HSE06 predicts that an InGa2BAs4(010) slab (space group No. 8) (7.8 Å thick) has a theoretical lowest direct bandgap of 1.723 eV. vdW-DF-C09 gives a P-for-S substitution (P_{S}) (site 2 of 2) in ordered MoS0.5Se0.25Te1.25 (space group No. 156) (1/6 substitution) (remark: doubtful: it includes the strain energy of another functional's geometry) a substitutional energy of 1.4 eV. PET-MAD-S 1.6 (machine-learned potential) predicts that Ag3Cu2Al3 (space group No. 160) has a C44 of 38.68 GPa, a Poisson's ratio (Voigt–Reuss–Hill average) of 0.318, a polycrystalline longitudinal sound velocity of 4.606 km s⁻¹, a transverse acoustic velocity vT in polycrystalline form of 2.378 km s⁻¹ and a Debye temperature from elastic wave velocities of 318.8 K. r²SCAN+rVV10 predicts that an ultrathin sheet of ordered GeS0.25Se0.75 (space group No. 11) (N = 2 layers) has an energy of cleavage of 0.5 J/m². HSE06 predicts that a neutral Se vacancy (V_{Se}) (next to 2 Mo and 1 W) in ordered W0.25Mo0.75SSe (space group No. 25) (supercell of 24 atoms) has a theoretical largest spacing between adjacent energy levels near the Fermi level of 0.674 eV and a theoretical occupied-unoccupied gap of 0.674 eV. r²SCAN+D3(BJ) predicts that an Ir-for-Nb substitution (Ir_{Nb}) in ferroelectric LiNbO3 (1/8 substitution) has a total magnetic moment per cell of 2 μB and a maximum spin magnetic moment on a single atom of 0.926 μB. PBEsol gives Ag4Si (space group P-421c) (remark: without LO-TO splitting) a highest-frequency Γ mode without LO–TO splitting of 343 cm-1. PBEsol predicts that LaNiCu2 (space group R3m) has a K0 of 91 GPa. r2SCAN gives an InGa3BP5(11-20) slab (space group No. 160) (3.8 Å thick) an ionization potential of 5.6 eV. r²SCAN+D3(BJ)-ATM+SOC predicts that a Si-for-Ga substitution (Si_{Ga}) (11-fold site) in TiIrGa5 (space group No. 123) (5% Si doping) has a density of electronic states g(E) within roughly 0.4 eV on either side of the Fermi level of 0.424 states/eV per atom. HISS predicts that an ordered Cd0.25Zn0.75Te(11-20) slab (space group No. 160) (4.4 Å thick) has an ionization potential of 6.2 eV. PBEsol gives a B2 TiRu(110) slab (space group No. 221) (12.9 Å thick) a workfunction of 4.6 eV. r2SCAN gives Ti2Co3Ir2Pt (space group C2/m) a volume per atom of 13 Å³/atom. PET-MAD-S 1.6 (machine-learned potential) predicts that ordered Mg0.5Cd0.5S0.5Te0.125Se0.375 (space group No. 139) has a K0 of 69 GPa. AM05 predicts that a Cs2AgCl(001) slab (space group No. 63) (19.5 Å thick) has a workfunction of 1.2 eV. LAK gives chalcopyrite AgAlS2 (space group No. 122) a theoretical largest spacing between adjacent energy levels near the Fermi level of 2.763 eV and a theoretical occupied-unoccupied gap of 2.763 eV. Measurements on AgAlS2 (I-42d) find a band gap of 3.13 eV (single crystal, room-temperature gap). PBEsol gives a Li2ZnGeO4(110) slab (space group No. 31) (8.2 Å thick) an electron affinity of 3.0 eV. HSE03 predicts that a Fe2Pd8Sb(100) slab (space group No. 12) (6.7 Å thick) (remark: doubtful: it includes the strain energy of another functional's geometry) has a surface energy per unit area of 1.6 J/m². HSE06 predicts that CsCl-type H4NCl (space group No. 215) has a theoretical band gap Eg of 6.4 eV. LDA gives the (11-20) surface of HgSnSe (space group P3m1) (4.1 Å film) a theoretical lowest direct bandgap of 1.230 eV. PET-OMAD-S (machine-learned potential) gives the (100) surface of Hf2Ti3Ge4 (space group P21/c) (12.9 Å film) a surface energy per unit area of 1.8 J/m². TPSS gives a neutral Li interstitial in Sn12GeSiO16 (space group P3m1) (30-atom cell, from the pure elements) (remark: doubtful: it includes the strain energy of another functional's geometry) a defect formation enthalpy ΔHf of -0.6 eV. r2SCAN predicts that a Sn-for-In substitution (Sn_{In}) in NiCu2In (space group No. 123) (1/8 substitution) has a substitutional energy of 0.0 eV. PBEsol gives an Er-for-Ta substitution (Er_{Ta}) in Ta2O5 (space group No. 65) (1/12 substitution) a lattice parameter a of 3.866 Å, a b of 13.09 Å, a unit cell dimension c of 3.887 Å, a mean distance between the dopant and its 6 nearest neighbours of 2.128 Å and a relative change in mean atomic volume of 2.002 %. r2SCAN predicts that ordered RuGe0.5Si0.5 (space group No. 225) has a lattice parameter a of 5.923 Å. B3PW91 gives a K-for-Cs substitution (K_{Cs}) (8-fold site) in Cs3MnH5 (space group No. 140) (1/12 substitution) a theoretical largest spacing between adjacent energy levels near the Fermi level of 3.648 eV, a theoretical occupied-unoccupied gap of 3.648 eV, a total magnetic moment per cell of 20 μB and a maximum spin magnetic moment on a single atom of 4.384 μB. PET-OMat-S (machine-learned potential) gives TiV5Co5Ir (space group No. 8) a transverse acoustic velocity vT in polycrystalline form of 2.226 km s⁻¹ and a Debye temperature from elastic wave velocities of 321.2 K. optB86b-vdW predicts that Sc3AsS2 (space group P-3m1) has a theoretical band gap Eg of 0.0 eV. r2SCAN gives Ta3W2Mo (space group No. 65) a formation enthalpy of -0.1 eV/atom. HSE06+D3(BJ) gives a S-for-Se substitution (S_{Se}) (site 3 of 5) in ordered In0.125Ga0.875Te0.375Se0.625 (space group No. 156) (1/15 substitution) a substitutional energy of -0.2 eV. LDA predicts that stannite Cu2CdGeS4 (remark: doubtful: the gap is so narrow that the bands may be inverted) has a directionally averaged hole effective mass (harmonic mean) of 0.175 m₀. HSE06 predicts that a CsVI3(10-10) slab (space group No. 194) (6.9 Å thick) (remark: not the ground state) has a net magnetization of 0.6 Bohr magnetons per atom.